[HSE06 hybrid DFT] Tl3TaS4 [P-43n]: calculated least direct gap = 2.09 eV [measured: Tl3TaS4 (I-43m): band gap 2.6 eV]
[HSE06 hybrid DFT] LuO6TlW [Pc]: formation energy = -2.13 eV/atom
[r²SCAN+rVV10] AuOTl [I-4m2]: magnetic moment = 0.00 μB/atom
[PBE+U] BaCr3O6 [C2/m]: volume = 14.2 Å³/atom
[r2SCAN meta-GGA] Cu2MgO4 [Imma]: density = 5.13 g/cm³, energy above competing phases = 116 meV/atom, cohesive energy = 4.16 eV/atom, states at Fermi level = 0.25 per eV per atom
[vdW-DF-cx] KRhSnBr6 [R3]: density = 4.74 g/cm³, energy above competing phases = 17 meV/atom
[DFT (PBE)] alpha-AuTi: formation energy = -0.45 eV/atom
[HSE06 hybrid DFT] EuO8P2Si [P-3]: formation energy = -2.67 eV/atom
[r2SCAN meta-GGA] Li3Ni4Zn4Ga5 [P-43m]: density = 7.16 g/cm³, cohesive energy = 2.96 eV/atom, states at Fermi level = 0.26 per eV per atom
[r²SCANh] BeN2Ti [C2/m]: calculated band gap = 1.45 eV
[r2SCAN meta-GGA] CaSnN2 [I41/amd], no spin: volume = 13.3 Å³/atom
[r²SCAN+U] MnO3Ru [R-3]: density = 6.23 g/cm³, states at Fermi level = 0.442 per eV per atom
[r2SCAN meta-GGA] Gd4PdTe4 [R3m]: calculated band gap = 0.00 eV
[r²SCAN+U+rVV10] VOCl2 [Imm2]: magnetic moment = 0.00 μB/atom
[r2SCAN meta-GGA] K5Ni2O6 [C2]: magnetic moment = 0.00 μB/atom
[HSE06 hybrid DFT] CoMnO2 [P2_1/c]: volume = 13.2 Å³/atom
[r2SCAN meta-GGA] CoGeIr2 [I4/mmm]: density = 15.98 g/cm³, energy above competing phases = 114 meV/atom, cohesive energy = 5.77 eV/atom, states at Fermi level = 0.42 per eV per atom
[r²SCAN+U+rVV10] vanadium(III) bromide [Ama2]: formation energy = -0.99 eV/atom [measured: VBr3 (R-3): formation enthalpy -446 kJ/mol (298.15 K)]
[r2SCAN meta-GGA] M′-type samarium tantalate: density = 8.50 g/cm³, energy above competing phases = -67 meV/atom [measured: SmTaO4 (C2/c): density 8.55 g/cm³ (X-ray diffraction)]
[HSEsol] lead bromide [P2_1/m]: formation energy = -0.98 eV/atom [measured: PbBr2 (Pnma): formation enthalpy -278.7 kJ/mol (standard enthalpy quoted from a thermochemical table)]
[DFT (PBE)] Co5Mn4Sn [R-3m]: largest atomic moment = 2.92 μB, magnetisation = 1.61 T, size of the spin polarisation at Fermi level = 100 %, lead of parallel spins over the best other order = 41 meV per magnetic atom
[DFT (PBE)] BeMnO4Si [Pc]: magnetic moment = 0.00 μB/atom
[HSE06 hybrid DFT] FeH8Mg2Ra [P-3m1]: calculated least direct gap = 3.56 eV
[DFT (PBE)] CuLaZn [Pnma]: formation energy = -0.29 eV/atom